Within PBEsol, TlTaF6 (Fm-3m) is found to have an E_f of -2.95 eV atom⁻¹.
SrCrO4 (strontium chromate) (I4_1/amd) was studied in PET-MAD-S 1.6 (machine-learned potential), where its cell volume per atom equals 15.4 A^3/atom. Measurements on SrCrO4 (P21/c) find a volume of 14.26 Å³/atom (diffraction).
Sc8Zr2ZnIn (I4/mmm) was studied in vdW-DF-cx, where its computed electronic band gap equals 0.00 eV.
Within LDA, Ca2GaNbO6 (I4/m) (remark: doubtful) is found to have a hole effective mass mh* harmonically averaged over directions of 2.227 m0.